Simulation summary

Compound, Space group, System, Method, Result, lab value
CdAs2, I4122, -1.6% biaxial strain in the (100) plane, HSE06, lattice constant c 4.627 Å; density 5.766 g/cm³; mean distance to the nearest neighbour 2.521 Å; shortest distance from As to its first shell of neighbours 2.428 Å; longest distance from As to its first shell of neighbours 2.720 Å; strain normal to the (100) plane 2.188 %, "unstrained CdAs2 (I4122): a = 7.954, c = 4.678 Å; unstrained CdAs2 (tetragonal, I4122): density 5.8 g/cm³"
tetragonal KLaSn2O6, P4/mmm, +2.4% strain applied along the [100] axis, r²SCAN, lattice constant c 8.121 Å; density 6.239 g/cm³; mean distance to the nearest neighbour 2.191 Å; shortest distance from O to its first shell of neighbours 2.001 Å; longest distance from O to its first shell of neighbours 2.095 Å; mean transverse strain -0.503 %, -